{"formula": "ordered Pt₂Ge₀.₅Si₀.₅", "sg": "C2/m", "xc": "r2SCAN", "remark": "doubtful: it includes the strain energy of another functional's geometry", "formation energy per atom [eV/atom]": -0.60}
{"formula": "Co₃PbN", "sg": "Pm3̄m", "xc": "PET-OMat-S (machine-learned potential)", "formation energy per atom [eV/atom]": 0.19}
{"formula": "ordered PbS₀.₂Te₀.₈", "sg": "I4/mmm", "xc": "PBE", "formation energy per atom [eV/atom]": -0.41}
{"formula": "ordered Mg₀.₅Zn₀.₅O", "sg": "P6̄m2", "xc": "PBE", "formation energy per atom [eV/atom]": -2.09}
{"formula": "TaCl₄", "sg": "P4/mcc", "expt.": "TaCl4 (phase not stated): formation enthalpy = -167.7 kcal/mol (298 K)", "xc": "MACE-MPA-0 (machine-learned potential)", "formation energy per atom [eV/atom]": -1.34}
{"formula": "MnWO₃F₂", "sg": "Cmcm", "xc": "PBE+U", "formation energy per atom [eV/atom]": -2.51}
{"formula": "NaIn₃", "sg": "Pm3̄m", "xc": "PET-OMAD-S (machine-learned potential)", "formation energy per atom [eV/atom]": -0.11}
{"formula": "TiAgGa₂", "sg": "Fm3̄m", "xc": "PET-OMat-S (machine-learned potential)", "formation energy per atom [eV/atom]": -0.08}
{"formula": "In₂BP₃", "sg": "P3m1", "xc": "PBEsol", "formation energy per atom [eV/atom]": 0.11}
{"formula": "CsPbF₂I", "sg": "Pmmm", "xc": "PET-MAD-S 1.6 (machine-learned potential)", "formation energy per atom [eV/atom]": -2.25}
{"formula": "TiWCu₃Ni₃", "sg": "Pmm2", "xc": "LDA", "remark": "doubtful: it includes the strain energy of another functional's geometry", "formation energy per atom [eV/atom]": 0.10}
{"formula": "Sr3LaTa3O12", "sg": "R3m", "xc": "PBEsol", "formation energy per atom [eV/atom]": -3.17}
{"formula": "LiO", "sg": "P4₂/mmc", "expt.": "Li2O2 (P63/mmc): formation enthalpy = -634.1 kJ/mol, or -1.643 eV/atom (298 K, Kubaschewski thermochemical tables)", "xc": "MACE-MPA-0 (machine-learned potential)", "formation energy per atom [eV/atom]": -1.23}
{"formula": "GaSbPAs", "sg": "R3m", "xc": "PBEsol", "formation energy per atom [eV/atom]": 0.04}
{"formula": "Sn₇ZnO₈", "sg": "Cm", "xc": "rev-vdW-DF2", "formation energy per atom [eV/atom]": -1.30}
{"formula": "ScGe₂SbS₅", "sg": "P3m1", "xc": "r2SCAN", "remark": "doubtful: it includes the strain energy of another functional's geometry", "formation energy per atom [eV/atom]": -0.73}
{"formula": "SrZn2Sb2", "sg": "P-3m1", "xc": "RPBE", "remark": "doubtful: it includes the strain energy of another functional's geometry", "formation energy per atom [eV/atom]": -0.48}
{"formula": "CrTa", "sg": "Cmmm", "xc": "PBEsol", "formation energy per atom [eV/atom]": 0.15}
{"formula": "BaSrTiSnO₆", "sg": "P4/nmm", "xc": "MACE-MPA-0 (machine-learned potential)", "formation energy per atom [eV/atom]": -2.80}
{"formula": "PbSrTi₂O₆", "sg": "Amm2", "xc": "PBEsol", "formation energy per atom [eV/atom]": -2.82}
{"formula": "InGaS2", "sg": "P-6m2", "xc": "PBE+D3(BJ)", "formation energy per atom [eV/atom]": -0.63}
{"formula": "ScZnSi", "sg": "P6̄m2", "xc": "PET-OMat-S (machine-learned potential)", "formation energy per atom [eV/atom]": -0.51}
{"formula": "Mg2ScTaO6", "sg": "Pmm2", "xc": "MACE-MPA-0 (machine-learned potential)", "formation energy per atom [eV/atom]": -2.85}
{"formula": "NaEuGa₆", "sg": "P4/mmm", "xc": "PBE", "formation energy per atom [eV/atom]": -0.20}
{"formula": "ScAlO3", "sg": "Cm", "xc": "SCAN", "remark": "doubtful: it includes the strain energy of another functional's geometry", "formation energy per atom [eV/atom]": -3.50}
{"formula": "Sr3SnSe", "sg": "P3m1", "xc": "PBEsol", "formation energy per atom [eV/atom]": -0.98}
{"formula": "ordered SnS₁.₅Se₀.₅", "sg": "P3m1", "xc": "MACE-MPA-0 (machine-learned potential)", "remark": "doubtful: it includes the strain energy of another functional's geometry", "formation energy per atom [eV/atom]": -0.36}
{"formula": "Ti2NbGe6", "sg": "C222", "xc": "LDA", "formation energy per atom [eV/atom]": -0.48}
{"formula": "MoSeTe", "sg": "Pmmn", "xc": "LDA", "remark": "doubtful: it includes the strain energy of another functional's geometry", "formation energy per atom [eV/atom]": -0.49}
{"formula": "In4AsSb3", "sg": "Cm", "xc": "PET-MAD-S 1.6 (machine-learned potential)", "formation energy per atom [eV/atom]": -0.26}
{"formula": "HfMo₂IrO₈", "sg": "C2/m", "xc": "RPBE", "remark": "doubtful: it includes the strain energy of another functional's geometry", "formation energy per atom [eV/atom]": -1.79}
{"formula": "GeZrSi₂O₈", "sg": "I4̄", "xc": "PBE", "formation energy per atom [eV/atom]": -2.41}